We ran SevenNet-0 (machine-learned potential) on MnCo4Pt [P2/m] and found that its cell volume per atom is 11.7 Å3/atom.
We ran AM05+SOC on YSb [Pm-3m] (on the lattice of LaSb) and found that its electronic density of states near the Fermi level (within about 0.2 eV) is 0.845 states/eV per atom.
When TaCr₂Mo₈ [C2/m] is calculated with r2SCAN+rVV10, the E_f is 0.06 eV/atom.
We ran GW (G0W0@HSE06) on rock-salt YN [Fm3̄m] (-0.75% axial strain in the [001] direction) and found that its calculated band-gap energy is 1.10 eV. In experiments on unstrained YN (Fm-3m), the band gap is 1.5 eV.
When Au₄Al₄TeSe₇ [Pm] is calculated with PBEsol, the hole effective mass (harmonic mean over directions) is 0.443 m_e.
When LuSe5 [Cmcm] (at 3 GPa) is calculated with rev-vdW-DF2, the electronic density of states near the Fermi level (within about 0.4 eV) is 0.446 states/eV per atom.
When RbPbRhF6 [F-43m] (at 4 GPa) is calculated with PET-OMat-S (machine-learned potential), the cell volume per atom is 14.4 Å3/atom.
We ran PET-OMat-S (machine-learned potential) on ErPdBi [F-43m] and found that its E_f is -0.89 eV/atom.
We ran optB86b-vdW on NpPd₂Ge₂ [I4/mmm] (remark: doubtful: it includes the strain energy of another functional's geometry) and found that its E_f is -0.38 eV/atom.
We ran HSE06 on HfFe₂O [Cmmm] (up-up-down spin configuration) and found that its highest spin magnetic moment among all atomic sites is 3.128 Bohr magnetons.
When TlNiAlF6 [P312] is calculated with HSE06, the cell volume per atom is 15.8 Å3/atom.
When Si [C2/m] (+3.6% (010) biaxial strain, out-of-plane dimension fixed) is calculated with HSE06 (remark: without LO-TO splitting), the top zone-centre optical mode is 509 cm-1. In the lab, unstrained Si (diamond cubic, Fd-3m) shows a highest zone-centre phonon of 520 cm⁻¹ (single crystal, micro-Raman).